GFN1-xTB (tight binding) predicts that rock-salt PbSe (Fm-3m) has a V/N of 26.0 A^3/atom. As measured, it has a volume of 28.67 Å³/atom (298 K, diffraction).
PBEsol+D3(BJ) predicts that the (11-20) surface of MgZnSe2 (R3m) (10.2 Å film) (remark: doubtful: it includes the strain energy of another functional's geometry) has an E_surf of 0.67 J/m².
r²SCAN predicts that the (10-11) surface of TiO2 (P6222) (3.9 Å film) has an E_surf of 0.59 J/m². In experiments on TiO2 (rutile, P42/mnm), the mean surface energy is 2.2 J/m² (surface enthalpy).
PW91 predicts that the (110) facet of orthorhombic PtSn4 (Ccce) (slab thickness = 8.3 Å) has a WF of 4.18 eV. Experiment gives PtSn4 (orthorhombic PtSn4, Ccce) a work function of 4.7 eV (film, (010) face, photoemission secondary electron cut-off).
PBE+D3(BJ) predicts that a nanosheet of monoclinic HfZrS2Se2 (Cm) (layer number N = 1) has an ionization potential (IP) of 5.76 eV.
GGA-PBEsol predicts that a neutral interstitial H atom in tetragonal CuO (P4_2/mmc) (supercell of 32 atoms, under oxygen-rich conditions) has a formation enthalpy of 0.21 eV.
GGA-PBE gives a neutral N interstitial in rock-salt YS (Fm-3m) (32-atom cell, Y-rich) (remark: doubtful) a formation enthalpy of -0.39 eV.
SevenNet-0 (machine-learned potential) gives orthorhombic Pb6Zn2Se3Te5 (Amm2) a V/N of 31.6 A^3/atom.
GGA-PBEsol gives MoCrC2 (P-3m1) a formation energy of -0.02 eV atom⁻¹.
GGA-PBEsol predicts that a Si-for-P substitution (next to 3 Ga and 1 In) in trigonal In2GaP3 (P3m1) (16.7% Si-doped) has a unit-cell edge length a of 4.053 Å, a lattice constant c of 10.09 Å, an average bond length at the dopant site (4 nearest neighbors) of 2.509 Å and a relative change in volume per atom of 1.303 %.
GGA-PBE gives ZrTiSe4 (P2/m) a near-Fermi-level density of states (DOS, window half-width ≈ 0.2 eV) of 0.213 states/eV per atom.
GGA-PBEsol gives cubic perovskite CsHgCl3 (remark: doubtful) a V/N of 29.4 A^3/atom. As measured, it has a volume of 32.20 Å³/atom (diffraction).
GGA-PBE predicts that the (10-10) surface of InAl2 (P-3m1) (13.3 Å film) has an E_surf of 0.28 J/m².
GGA-PBEsol predicts that rhombohedral ordered Ga0.8Al0.2As (R3m) has a unit-cell edge length a of 4.024 Å and a lattice constant c of 49.23 Å.
GGA-PBEsol gives rhombohedral Ga2CS (R3m) a formation energy of -0.03 eV atom⁻¹.
r²SCAN gives the (110) facet of cubic MnPtSb (F-43m) (slab thickness = 4.4 Å) a WF of 4.49 eV.